DFT results

r2SCAN+rVV10 predicts that BiBr₆Rb₃ (#84) has a calculated density of 4.43 g cm⁻³, an energy relative to competing phases of -6 meV per atom and a cohesive energy of the solid of 2.97 eV/atom. In the lab, BiBr6Rb3 (phase not stated) shows a density of 4.19 g/cm³ (single crystal). r2SCAN+rVV10 gives BaCdTe₂ (#14) a computed Eg of 1.6 eV. r2SCAN+rVV10 predicts that lead monoxide (#15) has a cell volume per atom of 19 Å3/atom. When PbO (P4/nmm) is measured, the volume is 19.84 Å³/atom (diffraction). r²SCAN gives CsSb(BO3)2 (R-3c) a calculated density of 4.27 g cm⁻³, an energy relative to competing phases of 4 meV per atom and a cohesive energy of the solid of 5.47 eV/atom. r²SCAN predicts that HfMo₃NbW (#99) has a heat of formation of -0.1 eV/atom. the Bethe-Salpeter equation (on r2SCAN's bands) predicts that BaO₆SnSrTi (#216) has a lowest singlet exciton binding energy from the Bethe–Salpeter equation of 0.999 eV, a first bright exciton energy above S1 of 542 meV, a total oscillator strength f_tot of the first bright exciton of 3.06 per nm³, a polarization-maximized oscillator strength of the lowest bright excitonic transition of 3.1 per nm³ and an exciton singlet–triplet splitting of 158.0 meV. r²SCAN gives SrSnS2 (P4/mmm) a heat of formation of -1.4 eV/atom. r2SCAN+rVV10 with independent particles and HSE06's gap, where absorption reaches 1 per μm gives CdMgRb₂Sb₂ (#187) a photon energy at which the absorption coefficient reaches 1 μm⁻¹ of 0.91 eV. anisotropic Eliashberg theory in PBEsol gives Ba2Au2GeSi (P-6m2) a superconducting critical temperature Tc (anisotropic Migdal–Eliashberg) of 5.3 K. r²SCAN gives BGeLiO₄ (#82) a conduction-band effective mass of 0.60 m_0. r²SCAN gives MgO₄Sb₂ (#135) a calculated density of 5.11 g cm⁻³, an energy relative to competing phases of -53 meV per atom and a cohesive energy of the solid of 4.51 eV/atom. In experiments on it, the density is 5.09 g/cm³. PBEsol with the coupling to phonons predicts that BaPd₅ (#191) has a Sommerfeld constant γ of 17.57 mJ/(mol K²).